Simulation summary

| Compound | Symmetry | Method | Result | lab value |
|---|---|---|---|---|
| monoclinic CuLa3O5 | P2_1/c, No. 14 | r2SCAN | theoretical least direct gap 2.55 eV | - |
| tetragonal HfMn3SrN5 | P4/nmm, No. 129 | r2SCAN | net moment 0.01 μB per atom | - |
| tetragonal Co2MgP2 | I4/mmm, No. 139 | r2SCAN+rVV10 | energy of formation -0.59 eV per atom | - |
| orthorhombic Fe4ScSi2 | Pnnm, No. 58 | r2SCAN | volume 13.2 Å³ per atom | - |
| cubic AgAt | Fm-3m, No. 225 | r2SCAN+rVV10 | shear modulus 13 GPa; Young's modulus 36 GPa | - |
| La2Ni2In | Pbam | r2SCAN | density 7.40 g/cm³; energy above competing phases -8 meV/atom; cohesive energy 4.36 eV/atom; states at Fermi level 0.61 per eV per atom | - |
| layered MnLi2O3 | - | r2SCAN+U | theoretical least direct gap 2.99 eV | band gap = 2.17 eV (powder, diffuse reflectance) |
| orthorhombic GaAuSiO5 | Pnma, No. 62 | r2SCAN | density 6.74 g/cm³; energy above competing phases 62 meV/atom; cohesive energy 4.91 eV/atom | - |